First-principles data

NbTa2VSe8 (space group Pmmm) by GGA-PBEsol (remark: doubtful) → maximum atom-resolved spin moment 0.913 μ_B
V2SbAsS6 (space group Cm) by PBE+D3(BJ) → near-Fermi-level density of states (DOS, window half-width ≈ 0.2 eV) 0.530 states/eV per atom, degree of spin polarisation around EF 99.55 %, maximum atom-resolved spin moment 1.815 μ_B
Fe5Pt2Ni3 (space group P4/mmm) by PET-OMat-S (machine-learned potential) → cell volume per atom 12.2 Å³ per atom
Ge3SSe2 (space group P-3m1), under 3 GPa pressure by MACE-MPA-0 (machine-learned potential) → cell volume per atom 20.9 Å³ per atom
hexagonal close-packed elemental ruthenium, +2.25% shear deformation between [0001] and [1-100] by GFN1-xTB (tight binding) (remark: without LO-TO splitting) → ω_max(Γ) 205 cm-1
In4P2AsSb (space group R3m), -0.8% biaxial strain in the (0001) plane by PET-MAD-S 1.6 (machine-learned potential) → strain energy 1.287 meV per atom, average of the two in-plane principal stresses (tension taken as positive) -0.905 GPa
RuLiN (space group P6_3mc), +0.8% (0001) biaxial strain by GGA-PBE → strain energy 2.030 meV per atom, average of the two in-plane principal stresses (tension taken as positive) 3.298 GPa
SnHf3O8 (space group P4/mmm) by HSE06@PBE → computed direct gap Eg,dir 3.210 eV
Ni2Co4Fe3Si3 (space group P-3m1) by DFT-LDA → net magnetic moment μ 1.08 Bohr magnetons per atom
ZrTi2S3Se3 (space group P3m1), +4.5% uniaxial deformation along [1-100] by rev-vdW-DF2 → cell parameter a 3.645 Å, unit-cell parameter c 17.44 Å, density 4.419 g/cm^3, average nearest-neighbor distance 2.532 Å, smallest first-neighbour distance of zirconium 2.660 Å, distance from Zr to its farthest first-shell neighbor 2.685 Å
barium ferroniobate (space group P4/mmm), -0.75% (001) biaxial strain by GGA-PBEsol → cell volume per atom 13.1 Å³ per atom
paratellurite (tellurium(IV) oxide), -0.8% (001) biaxial strain by GGA-PBE → lowest zone-center optical phonon frequency (negative if imaginary) 56.84 cm-1, average ε∞ 5.650, polarization-averaged long-wavelength refractive index 2.377, refractive index difference ne − no 0.159; vs experimental value: unstrained TeO2 (alpha, tetragonal paratellurite, P41212): electronic permittivity 5.38 (single crystal, along c, 300 K, FT-IR reflectance); unstrained TeO2 (paratellurite, P41212): refractive index 2.41 (single crystal), size of the birefringence 0.16 (single crystal, at 589 nm)
SnSi4C5 (space group R3m), +3.6% biaxial strain in the (11-20) plane by GFN1-xTB (tight binding) → cell volume per atom 12.3 Å³ per atom
PdCuSn2 (space group Pnnm) by WC → formation enthalpy -0.24 eV atom⁻¹
AlGa3PAs3 (space group R3m) by SCAN → computed direct gap Eg,dir 1.259 eV
hieratite (potassium silicofluoride) by r2SCAN meta-GGA (remark: without LO-TO splitting) → ω_max(Γ) 734 cm-1; vs experimental value: highest zone-centre phonon 722 cm⁻¹ (cubic, powder, infrared and INS)
Cu2AgCo (space group P6/mmm) by r2SCAN meta-GGA → cell volume per atom 15.9 Å³ per atom
cubic lanthanum orthochromite by WC (remark: not the ground state) → net magnetic moment μ 0.60 Bohr magnetons per atom
Mo2W2S5Se3 (space group P3m1) by PBE+D3(BJ) → cell volume per atom 18.2 Å³ per atom
CrBaO2 (space group P4/mmm), (001)-plane biaxial strain: -3%, cell clamped out of plane by GGA-PBEsol → maximum atom-resolved spin moment 2.726 μ_B
MoRe3O12 (space group Im-3m), cell parameters taken from W3MoO12 by GGA-PBE → average nearest-neighbor distance 1.907 Å, average distance from the Re site to its 6 nearest neighbors 1.910 Å
Ta2SnS6 (space group C2/m) by PBE+D3(BJ) → average distance from the Sn site to its 4 nearest neighbors 2.737 Å
Ba2Bi (space group I4/mmm), +1% biaxial strain in the (001) plane by PET-OMAD-S (machine-learned potential) → cell volume per atom 43.8 Å³ per atom
TlAlH4 (space group I4/mcm), +4.5% biaxial strain in the (001) plane by GGA-PBE → (001) out-of-plane strain -3.576 %